{"formula": "Pb2SSe", "sg": "P4/mmm", "case": "at 4 GPa", "expt.": "PbS0.5Se0.5 (alloy, Fm-3m) at ambient pressure: band gap = 0.33 eV (300 K)", "xc": "PBE", "remark": "doubtful: the gap is so narrow that the bands may be crossed or inverted", "theoretical band gap [eV]": 0.10}
{"formula": "BaTiO3", "sg": "Pm", "expt.": "BaTiO3 (perovskite): band gap = 3.2 eV (approximate, undoped)", "xc": "GLLB-SC", "theoretical band gap [eV]": 3.85}
{"formula": "HfTiS2Se2", "case": "2D form, uniaxial strain of +0.5% parallel to the shortest primitive vector", "xc": "HSE06", "theoretical band gap [eV]": 0.90}
{"formula": "α-quartz SiO2", "case": "-1% uniaxial strain parallel to [0001]", "expt.": "unstrained SiO2 (quartz, P3121): band gap = 9.0 eV (approximate)", "xc": "GLLB-SC", "theoretical band gap [eV]": 9.80}
{"formula": "TiW3C2", "sg": "P63/mmc", "xc": "PBEsol", "theoretical band gap [eV]": 0.00}
{"formula": "1T-SnSe2", "sg": "P-3m1, #164", "case": "uniaxial ε_[1-100] = +2%, ε⊥ = 0", "expt.": "unstrained SnSe2 (CdI2 type (C6), P-3m1): band gap = 1.0 eV (indirect)", "xc": "PBE+D3(BJ)", "theoretical band gap [eV]": 0.28}
{"formula": "GeSi2N4", "sg": "Cc", "case": "+0.8% uniaxial strain along [100]", "xc": "GFN1-xTB (tight binding)", "theoretical band gap [eV]": 3.52}
{"formula": "SrMnOS", "sg": "R3m, #160", "case": "under an applied pressure of 4 GPa", "xc": "PBEsol", "theoretical band gap [eV]": 0.26}
{"formula": "rock-salt HfC", "sg": "Fm-3m, #225", "case": "[001]–[110] shear strain: +2.25%", "xc": "vdW-DF2", "theoretical band gap [eV]": 0.00}
{"formula": "CdZnS2", "sg": "Cm, #8", "case": "uniaxial ε_[001] = +1%, ε⊥ = 0", "xc": "PBEsol", "theoretical band gap [eV]": 1.33}
{"formula": "CdHgSSe", "sg": "R3m, #160", "case": "+1.6% uniaxial strain parallel to [0001]", "xc": "HSEsol", "theoretical band gap [eV]": 0.64}
{"formula": "BiScO3", "sg": "R3c", "case": "-1% biaxial strain in the (0001) plane", "xc": "PBE", "theoretical band gap [eV]": 2.94}
{"formula": "CdMgC2S6", "sg": "R-3, #148", "case": "-0.5% (0001) biaxial strain", "xc": "HSE06@PBE", "theoretical band gap [eV]": 1.75}
{"formula": "AlB5N4Sb2", "sg": "P3m1, #156", "xc": "rVV10", "theoretical band gap [eV]": 0.00}
{"formula": "LaYO3", "sg": "P3m1, #156", "case": "+2% (0001) biaxial strain", "xc": "PBEsol", "theoretical band gap [eV]": 3.87}
{"formula": "Cu4ClI3", "sg": "Cm, #8", "case": "[001]–[010] shear strain: +5.4%", "xc": "GFN1-xTB (tight binding)", "theoretical band gap [eV]": 2.19}
{"formula": "InAl3As4", "sg": "R3m, #160", "case": "+1.6% (0001) biaxial strain", "xc": "optB88-vdW", "theoretical band gap [eV]": 0.70}
{"formula": "Ge3Si3N8", "sg": "C2, #5", "case": "(001) in-plane biaxial strain of +3%, no out-of-plane cell relaxation", "xc": "PBE+D3", "theoretical band gap [eV]": 2.35}
{"formula": "BaSrTi2O6", "sg": "P4mm", "case": "-0.8% biaxial strain in the (001) plane", "expt.": "Ba0.5Sr0.5TiO3 (alloy, Pm-3m): optical gap = 3.05 eV (film, spin-coated at 5500 rpm on Si, annealed at 850 C, Tauc plot from reflectance)", "xc": "PBE0+D3(BJ)-ATM", "theoretical band gap [eV]": 4.08}
{"formula": "HgBe3S4", "sg": "Pm, #6", "case": "under an applied pressure of 4.5 GPa", "xc": "HSE06@PBE", "theoretical band gap [eV]": 2.82}
{"formula": "beta-NaFeO2-type LiInS2", "expt.": "band gap = 3.57 eV (orthorhombic, direct)", "xc": "PBE0@PBE", "theoretical band gap [eV]": 4.02}
{"formula": "La2ScAlO6", "sg": "P4/mmm", "case": "at 10 GPa", "xc": "HSE03", "theoretical band gap [eV]": 4.17}
{"formula": "cubic BaSnO3", "expt.": "band gap = 3.1 eV (perovskite)", "xc": "PBE+SOC", "theoretical band gap [eV]": 0.32}
{"formula": "Ti2Co2GeSi", "sg": "P-6, #174", "case": "+3% uniaxial strain parallel to [0001]", "xc": "WC", "theoretical band gap [eV]": 0.00}
{"formula": "In3GaAsBi3", "sg": "Pmm2, #25", "xc": "SCAN", "theoretical band gap [eV]": 0.00}
{"formula": "CuAu-ordered Ga2AsP", "case": "(001) in-plane biaxial strain of -4.5%, no out-of-plane cell relaxation", "expt.": "unstrained GaP0.5As0.5 (alloy, F-43m): band gap = 2.05 eV", "xc": "GW (G0W0@LDA)", "theoretical band gap [eV]": 1.37}
{"formula": "HfZr4WN6", "sg": "Pm, #6", "xc": "HSE06", "theoretical band gap [eV]": 0.00}
{"formula": "rock-salt HgO", "expt.": "HgO (Pnma): band gap = 1.9 eV (powder)", "xc": "revPBE+D3(BJ)", "theoretical band gap [eV]": 0.00}
{"formula": "tetragonal BaFe2As2", "sg": "I4/mmm", "case": "-1% biaxial strain in the (001) plane", "expt.": "unstrained BaFe2As2 (phase not stated): band gap = 0 eV (a metal, no gap)", "xc": "revPBE", "remark": "doubtful", "theoretical band gap [eV]": 0.00}
{"formula": "TiPtSe4", "case": "2D form, at the lattice parameters of SnPtSe4", "xc": "HSE03", "theoretical band gap [eV]": 0.84}
{"formula": "FeAlO3", "sg": "R-3", "xc": "PBE", "remark": "doubtful", "theoretical band gap [eV]": 0.98}
{"formula": "marcasite-type RuAs2", "sg": "Pnnm, #58", "case": "+2% (001) biaxial strain", "expt.": "unstrained RuAs2 (Pnnm): band gap = 0.69 eV (powder, temperature-dependent resistivity)", "xc": "HSE06@PBE", "theoretical band gap [eV]": 0.98}